Simulation summary

MoWS4 in P21/c (at 5 GPa) was studied in DFT-PBE (remark: doubtful), where its near-Fermi-level density of states (DOS, window half-width ≈ 0.4 eV) equals 0.836 states/eV per atom and its largest atomic spin magnetic moment equals 1.159 μ_B.

Within DFT (LDA), ordered Sc$_{0.25}$In$_{0.25}$Al$_{0.5}$N in I-4, no. 82 (+2% (001) biaxial strain, out-of-plane dimension fixed) is found to have a calculated smallest valence-to-conduction band gap at the same k-point of 2.768 eV.

O$_6$Si$_2$Sn in C2, no. 5 ((001) in-plane biaxial strain of -0.8%) was studied in DFT-PBEsol, where its unit-cell edge length a equals 9.125 Å, its length of lattice vector b equals 4.831 Å, its cell length c equals 5.705 Å, its mass per unit volume equals 3.577 g/cm^3, its ⟨d$_{NN}$⟩ equals 1.662 Å and its smallest first-neighbour distance of silicon equals 1.623 Å.

PbCdS2 in P4/mmm was studied in r2SCAN+rVV10, where its stiffness matrix element C33 equals 146.1 GPa and its stiffness matrix element C44 equals 22.91 GPa.

Within PET-OMat-S (machine-learned potential), CuInSn$_2$ in P-3m1, no. 164 (remark: without LO-TO splitting) is found to have a highest phonon wavenumber at q = 0 (without LO–TO splitting) of 154 cm⁻¹.

Within WC, CuGa$_2$Pt$_4$Re in R-3m, no. 166 (remark: doubtful) is found to have a largest atomic spin magnetic moment of 0.741 μ_B.

Li$_4$O$_4$Sn in P-1, no. 2 was studied in DFT-PBE, where its calculated E$_g$ equals 2.7 eV.

ordered Hf$_{0.5}$Ti$_{0.5}$CuGe in Cmcm, no. 63 was studied in PET-MAD-S 1.6 (machine-learned potential), where its volume per atom equals 15 Å^3/atom.

A two-dimensional structure of MoSeTe (biaxial in-plane strain ε = -1.2%) was studied in DFT-PBEsol (remark: doubtful), where its E$_{vac}$ − E$_{VBM}$ equals 5.5 eV.

Within PET-MAD-S 1.6 (machine-learned potential), zinc-blende InSb in F-43m is found to have a volume per atom of 35 Å^3/atom. In experiments on it, the volume is 33.85 Å³/atom (diffraction).

MoReS$_4$ in R3m, no. 160 was studied in rev-vdW-DF2, where its near-Fermi-level density of states (DOS, window half-width ≈ 0.2 eV) equals 0.672 states/eV per atom.

Within MACE-MPA-0 (machine-learned potential), MoNi$_2$Pt$_2$Si$_4$ in P3m1, no. 156 (remark: without LO-TO splitting) is found to have a highest phonon wavenumber at q = 0 (without LO–TO splitting) of 353 cm⁻¹.

Within PET-OMat-S (machine-learned potential), AuInSn in F-43m, no. 216 (remark: without LO-TO splitting) is found to have a highest phonon wavenumber at q = 0 (without LO–TO splitting) of 104 cm⁻¹.

Pt$_3$SSe$_7$Sn in P3m1, no. 156 (+2.4% (0001) biaxial strain, out-of-plane dimension fixed) was studied in GFN1-xTB (tight binding), where its near-Fermi-level density of states (DOS, window half-width ≈ 0.4 eV) equals 0.443 states/eV per atom, its strain energy equals 13.23 meV atom⁻¹ and its direction-averaged in-plane stress σ$_{ip}$ (positive for tension) equals 4.486 GPa.

Within DFT-PBEsol, Ba-122 (As$_2$BaFe$_2$) ((001) in-plane biaxial strain of +2%) is found to have a volume per atom of 19 Å^3/atom. Experiment gives unstrained As2BaFe2 (I4/mmm) a volume of 20.43 Å³/atom (293 K, diffraction).

Within PBE+D3(BJ), BiFIn$_2$ in P4/nmm, no. 129 ((001) in-plane biaxial strain of -2.4%) is found to have a unit-cell edge length a of 3.975 Å, a mass per unit volume of 7.753 g/cm^3, a ⟨d$_{NN}$⟩ of 2.784 Å, a smallest first-neighbour distance of fluorine of 2.457 Å and a maximum distance from F to its first-shell neighbors of 2.457 Å.

Within DFT (r2SCAN), WMoO6 in Amm2 (+2% biaxial strain in the (001) plane, other dimensions held) is found to have a calculated smallest valence-to-conduction band gap at the same k-point of 1.871 eV.

Within HSE06@PBE, ordered Zr$_{0.5}$Hf$_{0.5}$Se$_2$ in P-4m2, no. 115 is found to have a calculated smallest valence-to-conduction band gap at the same k-point of 1.252 eV.

BaYCrO4 in Pnma was studied in DFT (r2SCAN), where its largest atomic spin magnetic moment equals 2.760 μ_B.

N$_2$ScY in P4/mmm, no. 123 (same cell size and shape as ScInN$_2$) was studied in DFT-PBE, where its ⟨d$_{NN}$⟩ equals 2.300 Å and its average distance from the Y site to its 6 nearest neighbors equals 2.309 Å.

CdGeAs2 in Pmn21 was studied in revPBE (remark: doubtful: it includes the strain energy of another functional's geometry), where its energy relative to the I-42d ordering equals 52.34 meV atom⁻¹.

InAl2Bi3 in P3m1 was studied in DFT (LDA), where its formation enthalpy equals 0.2 eV atom⁻¹.

Within PET-OMAD-S (machine-learned potential), PtNiSi2 in Pmc21 (-4.5% uniaxial strain along [001]) is found to have a strain energy of 17.16 meV atom⁻¹ and a σ$_{uniaxial}$ (tensile > 0) of -9.846 GPa.

Within DFT-PBE, Al$_2$C$_4$Ta$_3$Ti$_3$ in P3m1, no. 156 ((10-10) in-plane biaxial strain of -0.5%) is found to have a cell length c of 18.69 Å, a mass per unit volume of 8.450 g/cm^3, a ⟨d$_{NN}$⟩ of 2.261 Å, a smallest first-neighbour distance of carbon of 2.081 Å, a maximum distance from C to its first-shell neighbors of 2.218 Å and a (10-10) out-of-plane strain of 0.296 %.

Within non-SCC DFTB (tight binding), w-BN in P63mc (+3% biaxial strain in the (0001) plane) is found to have a volume per atom of 7 Å^3/atom. In experiments on unstrained BN (F-43m), the volume is 5.91 Å³/atom (diffraction).

HfO$_6$Si$_2$ in C222, no. 21 (under +1.2% shear between [100] and [001]) was studied in HSE06@PBE, where its calculated E$_g$ equals 6.7 eV.

Within DFT-PBEsol, ordered Sn$_{0.5}$Ge$_{0.25}$Si$_{0.25}$ in R3m, no. 160 is found to have a volume per atom of 28 Å^3/atom.

Within GFN1-xTB (tight binding), ordered Ga$_{0.75}$Al$_{0.25}$N in Pm, no. 6 (P = 20 GPa) is found to have a volume per atom of 11 Å^3/atom.

CoPY in P6$_3$/mmc, no. 194 was studied in DFT-PBE, where its formation enthalpy equals -1.1 eV atom⁻¹.

Cd$_4$CuGaO$_6$ in P2/m, no. 10 was studied in DFT-PBEsol, where its unit-cell edge length a equals 5.553 Å, its length of lattice vector b equals 3.283 Å, its cell length c equals 7.979 Å, its mass per unit volume equals 7.770 g/cm^3, its ⟨d$_{NN}$⟩ equals 2.122 Å and its β (conventional cell) equals 93.97 °.

zincblende CHf (P = 4 GPa) was studied in PET-MAD-S 1.6+D3(BJ) (machine-learned potential), where its volume per atom equals 15 Å^3/atom.

Within DFT (r2SCAN), Hg4Se3Te in Pmm2 is found to have a volume per atom of 31 Å^3/atom.